Simulation summary

ScZnGaO4 (space group Imma); GGA-PBEsol; bulk modulus 170 GPa
Ag2AuIn (space group P4/mmm); HSE; calculated band gap 0.00 eV
cubic In4BiSb3 (space group P-43m), +2.4% uniaxial strain along [001]; r²SCAN; energy relative to the unstrained cell 2.323 meV/atom; uniaxial stress, positive in tension 0.921 GPa
NbTi2AlB (space group P4/mmm); HSE; formation energy -0.40 eV/atom
orthorhombic ordered Mg0.6Zn0.2Cd0.2 (space group Imm2), at 1.5 GPa; HSE; volume 20.7 Å³/atom
rhombohedral C3S (space group R3m), -1.2% biaxial strain in the (10-10) plane; rigid-ion Morse (force field); volume 13.8 Å³/atom [expt.: unstrained Ca3SiO5 (R3m): volume = 13.10 Å³/atom (diffraction)]
cubic RuLiZn2 (space group Fm-3m); PET-MAD-S 1.6 (machine-learned potential) (remark: without LO-TO splitting); highest zone-center phonon 402 cm-1
CaMgLa2 (space group Pmm2); GGA-PBEsol; calculated band gap 0.00 eV
HfTaNiSi3 (space group Amm2); PBEsol+DMFT; largest lasting moment of a d shell in the paramagnet 0.066 μB; largest instantaneous moment of a d shell 1.030 μB; mass enhancement of the quasiparticles 1.099
orthorhombic VPd (space group Pmma); MS-B86bl; density of states within about 0.2 eV of the Fermi level 1.169 states/eV per atom; mean Fermi velocity 2.993 10⁵ m/s
tetragonal sodium tetraiodoindate (space group I-4); MACE-MPA-0 (machine-learned potential); elastic constant C44 3.11 GPa; Poisson's ratio (Hill average) 0.295; longitudinal speed of sound in a polycrystal 1.512 km/s; transverse speed of sound in a polycrystal 0.816 km/s; elastic Debye temperature 72.26 K
cubic Hf2PdIr (space group Fm-3m); r2SCAN+rVV10; density of states within about 0.2 eV of the Fermi level 0.739 states/eV per atom
hexagonal BaAg2Ga3 (space group P6/mmm); PET-OMat-S (machine-learned potential); elastic constant C44 29.34 GPa; Poisson's ratio (Hill average) 0.314; longitudinal speed of sound in a polycrystal 3.488 km/s; transverse speed of sound in a polycrystal 1.816 km/s; elastic Debye temperature 215.1 K
monoclinic Te2SeSO8 (space group Cm), +3% biaxial strain in the (010) plane; HLE16; calculated band gap 3.22 eV
LiBiSSe (space group R3m); M06-2X; calculated band gap 4.32 eV
ScTl2InCl6 (space group R3), -3% uniaxial strain along [1-100]; MACE-MPA-0 (machine-learned potential); energy relative to the unstrained cell 1.149 meV/atom; uniaxial stress, positive in tension -0.344 GPa
hexagonal Mg3Au2Ag3 (space group P-62m); r²SCAN; density of states within about 0.2 eV of the Fermi level 0.284 states/eV per atom
rhombohedral GaAl4P3As2 (space group R3m); HSE; formation energy -0.65 eV/atom
C54 TiSi2 (space group Fddd), +0.8% biaxial strain in the (100) plane; GGA-PBEsol; density of states within about 0.2 eV of the Fermi level 0.373 states/eV per atom; Drude plasma energy (mean over directions) 5.090 eV; resistivity times mean free path, ρλ (mean over directions) 12.27 10⁻¹⁶ Ω m²; energy relative to the unstrained cell 2.129 meV/atom; mean in-plane stress, positive in tension 2.998 GPa [expt.: unstrained TiSi2 (Fddd): plasma energy = 4.2 eV (optical)]
Sc4Nb3Se (space group Cmmm); OFR2; density of states within about 0.2 eV of the Fermi level 0.972 states/eV per atom
MnPtNi4 (space group Cmmm); GGA-PBEsol; bulk modulus 219 GPa
tetragonal ZrGa2Si (space group P4/mmm), on the lattice of ZrGa2Al; r²SCAN; calculated band gap 0.00 eV
Ag2PbTiS2Se2 (space group C2); PET-MAD-S 1.6 (machine-learned potential) (remark: without LO-TO splitting); highest zone-center phonon 390 cm-1
In6P5Sb (space group C222); HISS; calculated smallest direct gap 1.272 eV [expt.: In6P5Sb (alloy, F-43m): band gap = 1.03 eV (film, 10 K, fit to optical absorption spectrum)]